First-principles data

- Sn2Ge2SeS7, sheet: SCAN (remark: doubtful) electron affinity 5.63 eV
- α-GeS, 2D form, 2-layer: LDA electron affinity 3.78 eV; vs experiment: GeS (Pnma): electron affinity 4.11 eV (photoemission ionisation energy minus band gap)
- TiSiO4 in Cmmm, (1 0 0) face, film 15.6 angstroms in thickness: HSE06 electron affinity 6.16 eV
- layered perovskite LiLaTiO4, (1 0 0) face, film 5.6 angstroms in thickness: HSE06+D3(BJ)-ATM electron affinity 2.10 eV
- LaOI in P4/nmm, sheet, 1 layer: r2SCAN+rVV10 electron affinity 2.95 eV
- ordered AlP0.5As0.5 in R3m, (11-20) face, film 7.9 angstroms in thickness: PBE electron affinity 4.27 eV
- ordered Sn0.5Ge0.5Se0.5Te0.5 in Pm, 2D form, 2-layer: LDA (remark: doubtful) electron affinity 4.90 eV
- ordered Mg0.5Zn0.5O in Pmn2_1, (1 0 0) face, film 9.8 angstroms in thickness: PBEsol electron affinity 3.67 eV